DFT results

Within DFT-PBEsol, Cu₂HgGeSe₂Te₂(110) (Fmm2, #42) (8.9 Å film) (remark: doubtful: the gap is so narrow that the bands may be crossed or inverted) is found to have a calculated minimum direct band gap of 0.239 eV.
Within HISS, the (100) surface of CdHg2Te3 (I-4m2) (6.9 Å film) is found to have a calculated minimum direct band gap of 1.832 eV.
Within GW (G0W0@r²SCAN), CsGaSe₂(001) (C2/c, #15) (11.3 Å film) is found to have a calculated minimum direct band gap of 4.723 eV.
rhombohedral ScCuO₂ was studied in DFT (r2SCAN), where its calculated minimum direct band gap equals 2.466 eV. Measurements on it find an optical gap of 3.88 eV (3-layer polytype, powder, UV-vis absorption spectra).
Pb₃SnS₄(010) (P2₁/m, #11) (6.2 Å film) was studied in HSEsol, where its calculated minimum direct band gap equals 1.319 eV.
Within HSE12s, LaSF(112̄0) (P6̄m2, #187) (4.1 Å film) is found to have a calculated minimum direct band gap of 2.640 eV. Measurements on bulk LaSF (P4/nmm) find a band gap of 2.8 eV (optical absorption edge).
CsOsNO₃(010) (Pnma, #62) (10.9 Å film) was studied in DFT (r2SCAN), where its calculated minimum direct band gap equals 3.121 eV.
Within hybrid DFT (HSE06), ZnHfN₂ (R3̄m, #166) is found to have a calculated minimum direct band gap of 3.228 eV.